Formula; Space group; Case; Theory; Remark; Result; measured
hcp Ru; P63/mmc; -; RPBE; without LO-TO splitting; highest phonon wavenumber at q = 0 (without LO–TO splitting) 240 cm^-1; -
AlBN₂; Cm; -; DFT-PBE; -; "lattice parameter along the a axis 11.40 angstrom; unit cell dimension b 2.676 angstrom; c 4.902 angstrom; mass density 3.090 g/cm³; mean distance to the closest neighbouring atom 1.592 angstrom; angle between the a and c axes of the conventional cell 108.9 °"; -
Ga3AsSb2; I-4m2; +3% biaxial strain in the (001) plane, other dimensions held; LAK; doubtful; E(ε) − E(0) 19.41 meV/atom; -
scandium(III) nitride; P6₃/mmc; (0001) biaxial strain, ε = +1.5%; GW (G₀W₀@PBE); -; calculated Eg 1.60 eV; unstrained ScN (Fm-3m): band gap = 0.9 eV
scandium orthotantalate; Cmc2₁; under 6 GPa; DFT-PBEsol; -; "largest O–ligand distance in the first coordination shell 2.167 angstrom; volume change -5.468 %"; -
Fe₄GeSi₃; R3; -; DFT-PBEsol; -; "lattice parameter along the a axis 6.277 angstrom; c 7.755 angstrom; mass density 7.158 g/cm³; mean distance to the closest neighbouring atom 2.283 angstrom; minimum distance from Ge to its nearest neighbors 2.310 angstrom; largest Ge–ligand distance in the first coordination shell 2.773 angstrom"; -
InBPAs; R3m; -; DFT-PBE; -; atomic volume 20.0 Å3/atom; -
CsCl-type ruthenium monoaluminide; -; +2.4% axial strain in the [110] direction; PET-MAD-S 1.6 (machine-learned potential); -; lowest q = 0 optical phonon frequency ν_opt (minus sign if imaginary) 295.1 cm^-1; -
MgSi₂; R3̄m; -0.8% axial strain in the [0001] direction; CHGNet 0.3.0 (machine-learned potential); -; "E(ε) − E(0) 0.315 meV/atom; stress along the uniaxial loading direction (positive for tension) -0.620 GPa"; -
Ga₂S₂Te; I4/mmm; -; PBE+D3(BJ); without LO-TO splitting; highest phonon wavenumber at q = 0 (without LO–TO splitting) 280 cm^-1; -
α-quartz SiO2; P3221; +1% biaxial strain in the (0001) plane; DFT-PBEsol; -; atomic volume 13.1 Å3/atom; unstrained SiO2 (P3121): volume = 12.58 Å³/atom (diffraction)
Cs₆OCl₄; R3̄c; (0001) biaxial strain, ε = -2%; DFT-PBE; -; "lattice parameter along the a axis 13.31 angstrom; c 17.14 angstrom; mass density 3.620 g/cm³; mean distance to the closest neighbouring atom 3.110 angstrom; minimum distance from Cl to its nearest neighbors 3.483 angstrom; largest Cl–ligand distance in the first coordination shell 3.852 angstrom"; unstrained Cs6OCl4 (R-3c): a = 13.247, c = 16.58 Å (diffraction)
LiMg2; P-3m1; -; DFT-PBEsol; -; D(E) averaged from about 0.2 eV below to about 0.2 eV above EF 0.439 states/eV per atom; -
MgNiH2; P4/mmm; +3% biaxial strain in the (001) plane, other dimensions held; r2SCAN+rVV10; -; "D(E) averaged from about 0.2 eV below to about 0.2 eV above EF 0.176 states/eV per atom; mean carrier speed at the Fermi energy 7.882 10⁵ m/s"; -
BAl₃Sb₄; Pmm2; under 1.5 GPa; optB88-vdW; -; calculated Eg 0.00 eV; -
barium metatitanate; Amm2; (001) biaxial strain, ε = +3%; rigid-ion Morse (force field); doubtful; atomic volume 13.4 Å3/atom; unstrained BaTiO3 (Amm2): volume = 12.87 Å³/atom (diffraction)
bcc wolfram; -; (001) biaxial strain, ε = -3%; DFT-r2SCAN; -; atomic volume 15.1 Å3/atom; unstrained W (Im-3m): volume = 15.85 Å³/atom (298 K, diffraction)
Sc₃YAl₂N₆; Pmm2; -; DFT-PBEsol; doubtful; electron effective mass m* 0.28 m_0; -
Sc₂AlY₃N₆; P2/m; -; DFT-HSE06; -; calculated minimum direct band gap 1.215 eV; -
MnCuAl₂; P4/mmm; -; DFT-r2SCAN; -; "D(E) averaged from about 0.2 eV below to about 0.2 eV above EF 0.383 states/eV per atom; mean carrier speed at the Fermi energy 5.597 10⁵ m/s; spin polarisation of the electronic states near the Fermi level -15.31 %; highest spin magnetic moment among all atomic sites 2.891 μ_B"; -
WMoS₂Se₂; P3m1; -; rev-vdW-DF2; -; heat of formation -0.80 eV atom⁻¹; -
Au₂In₃Sb; R3m; (0001) biaxial strain, ε = -1%; DFT-PBEsol; -; strain perpendicular to the (0001) plane 1.189 %; -
Si₂GeO₆; C2; -0.5% axial strain in the [010] direction; HSE06@PBE; -; calculated Eg 6.59 eV; -
TiNbC₂; P4/mmm; -; PW91; -; atomic volume 10.7 Å3/atom; -
BaCaSn₂O₆; P4/mmm; -; DFT (LDA); -; electron effective mass m* 0.21 m_0; -
cubic caesium lead chloride; Pm3̄m; -; DFT-PBEsol; -; atomic volume 35.6 Å3/atom; volume = 35.22 Å³/atom (diffraction)
cubic PbZrO3; Pm-3m; at 6 GPa; DFT-PBEsol; -; lowest q = 0 optical phonon frequency ν_opt (minus sign if imaginary) -138.4 cm^-1; -
Sn2GeSi5; Cmm2; -; TPSS; doubtful: the gap is so narrow that the bands may be inverted; electron effective mass m* 0.33 m_0; -
HfTi3O8; Immm; -; DFT-PBEsol; -; atomic volume 10.8 Å3/atom; -
CoZnO₂; P3m1; -; DFT-PBE; doubtful; "D(E) averaged from about 0.4 eV below to about 0.4 eV above EF 0.464 states/eV per atom; spin polarisation of the electronic states near the Fermi level -66.51 %"; -
PbSi₃C₄; Pmm2; -; RPBE; -; electron effective mass m* 0.31 m_0; -
CuSe; Cmcm; -; DFT-r2SCAN; -; atomic volume 19.7 Å3/atom; CuSe (P63/mmc): volume = 19.31 Å³/atom (diffraction)